Calculated properties

Calculations on cubic manganese hexafluorozirconate ((001) biaxial strain, ε = -0.5%) with r2SCAN yield a magnetic moment per atom of 0.62 μB per atom.
With r2SCAN, we obtain for TeO2 (tellurium dioxide) [Fdd2] a lowest ω_opt(Γ) (< 0 if imaginary) of 143.8 cm^-1, a directionally averaged lattice thermal conductivity κ_L at room temperature of 7.257 W/(m K) and an average lattice thermal conductivity of the isotopically pure crystal at room temperature of 7.320 W/(m K). As measured, TeO2 (paratellurite, P41212) has a thermal conductivity of 3 W/(m K) (single crystal).
Calculations on CdHgS2 [I-42d] (+1.5% biaxial strain in the (100) plane) with Stillinger-Weber (force field) yield a mean atomic volume of 25.4 Å^3/atom.
Calculations on InPdPtSc [F-43m] ((111) biaxial strain, ε = -1.2%) with PBEsol yield a lowest ω_opt(Γ) (< 0 if imaginary) of 81.61 cm^-1.
Calculations on BrCaNSr [P-3m1] (in the unit cell of SrCaNI) with r2SCAN (remark: without LO-TO splitting) yield a top zone-centre optical mode of 433 cm^-1.
With r2SCAN, we obtain for AuGeTe4 [C2/m] ((010) biaxial strain, ε = -2.4%) (remark: without LO-TO splitting) a top zone-centre optical mode of 154 cm^-1.
Calculations on Co3RhZn4 [P4/mmm] (in the unit cell of RhPt3Zn4) with r2SCAN (remark: doubtful; without LO-TO splitting) yield a top zone-centre optical mode of 205 cm^-1.
With HSE12s, we obtain for δ′-dititanium nitride a calculated band-gap energy of 0.00 eV.
Calculations on CGe3Sn4 [P-4m2] with HSEsol+SOC yield a calculated band-gap energy of 0.00 eV.
Calculations on CoTa2W [Fm-3m] with HSE06 yield a magnetic moment per atom of 0.29 μB per atom.
Calculations on FHOZn [R3m] (R3m starting geometry) with GW (G0W0@r²SCAN) yield a calculated band-gap energy of 6.19 eV. When FHOZn (Pna21) is measured, the optical gap is 3.25 eV (298 K, indirect transition assumed, UV-Vis Tauc plot).
Calculations on RuPtCuAl3 [I4/mmm] with TM yield a ΔH_f of -0.66 eV atom⁻¹.
With WC, we obtain for Ag2Pd3Sn2 [R3m] a ΔH_f of -0.32 eV atom⁻¹.
Calculations on Cd2P3SbSi2 [C2] with LDA yield a mean atomic volume of 22.4 Å^3/atom.
With r2SCAN, we obtain for Zr2PdCu2 [I4/mmm] a ΔH_f of -0.28 eV atom⁻¹.
With PBEsol, we obtain for L21 Co2FeGa (-0.75% uniaxial strain parallel to [111]) a magnetic moment per atom of 1.25 μB per atom. In the lab, unstrained Co2FeGa (Fm-3m) shows a saturation moment per atom of 1.26 μB.
Calculations on CdTe (cadmium telluride) (+1% uniaxial strain parallel to [111]) with PET-MAD-S 1.6 (machine-learned potential) yield a mean atomic volume of 35.3 Å^3/atom. Experimentally, unstrained CdTe (F-43m) has a volume of 34.01 Å³/atom (diffraction).
With PET-MAD-S 1.6 (machine-learned potential), we obtain for MgSc2O4 [Fd-3m] a mean atomic volume of 11.9 Å^3/atom.
Calculations on Ba3OS4Si [R3m] (in the unit cell of Ba3GeS4O) with HSE06 yield a calculated direct band gap of 3.954 eV.
With MACE-MPA-0 (machine-learned potential), we obtain for Al3As4Ga3N2 [P3m1] a lowest ω_opt(Γ) (< 0 if imaginary) of 41.48 cm^-1.
Calculations on Cu3VS3Se [R3m] with r2SCAN yield a length of lattice vector a of 7.748 Å, a cell length c of 9.222 Å, a crystallographic density D_x of 4.330 g/cc and an average nearest-neighbor distance ⟨d_NN⟩ of 2.248 Å.
Calculations on Al3As5In2 [I-4m2] (pressurized to 3 GPa) with r²SCAN+SOC yield a calculated band-gap energy of 1.54 eV.
With r2SCAN, we obtain for Co2LaMn2P4Y [C222] a lowest ω_opt(Γ) (< 0 if imaginary) of 110.1 cm^-1.
With HSE06, we obtain for AsGaInSb [Pmn2_1] (remark: doubtful: it includes the strain energy of another functional's geometry) a ΔH_f of -0.28 eV atom⁻¹.